Crystal	Symmetry	System	Method	Remark	Result	experiment
gallium oxide	P3$_{1}$21, trigonal	-	DFT-PBEsol	without LO-TO splitting	highest zone-center phonon 799 cm-1	Ga2O3 (monoclinic beta, C2/m): highest zone-centre phonon = 766.9 cm⁻¹ (single crystal, 293 K, polarized micro-Raman)
Hg$_{3}$S$_{2}$Te	P3m1, trigonal	-	DFT-r2SCAN	without LO-TO splitting	highest zone-center phonon 268 cm-1	-
AuCuSn$_{2}$	P$\bar{3}$m1, trigonal	-	PET-MAD-S 1.6 (machine-learned potential)	-	volume 21 Å³/atom	-
Sn$_{5}$Si$_{3}$	P$\bar{4}$3m, cubic	with the lattice vectors of Sn$_{5}$Ge$_{3}$	DFT (LDA)	-	bulk modulus 48 GPa	-
In$_{2}$PSb	P3m1, trigonal	(10$\bar{1}$0) biaxial strain, ε = -3.6%	RPBE	-	density of states within about 0.2 eV of the Fermi level 0.050 states/eV per atom	-
wurtzite GaSb	P63mc	-	DFT-r2SCAN	-	volume 29 Å³/atom	-
orthorhombic perovskite barium titanate	-	-	DFT-PBE	-	volume 13 Å³/atom	volume = 12.85 Å³/atom (diffraction)
B1 niobium carbide	-	(001) biaxial strain, ε = +1.5%	DFT-PBE	-	volume 11 Å³/atom	unstrained NbC (Fm-3m): volume = 11.16 Å³/atom (diffraction)
CoNiSi$_{4}$	P4/mmm, tetragonal	(001) biaxial strain, ε = -1.5%	DFT-PBEsol	-	volume 12 Å³/atom	-
Ga$_{2}$LuAlO$_{6}$	R3, rhombohedral	-	DFT-PBE	-	electron effective mass 0.30 m_e	-
Nb3MoCo8	P-4m2	at 6 GPa	SevenNet-0 (machine-learned potential)	-	volume 12 Å³/atom	-
Ga$_{2}$AlP$_{2}$Sb	P3m1, trigonal	-	DFT-PBEsol	-	volume 23 Å³/atom	-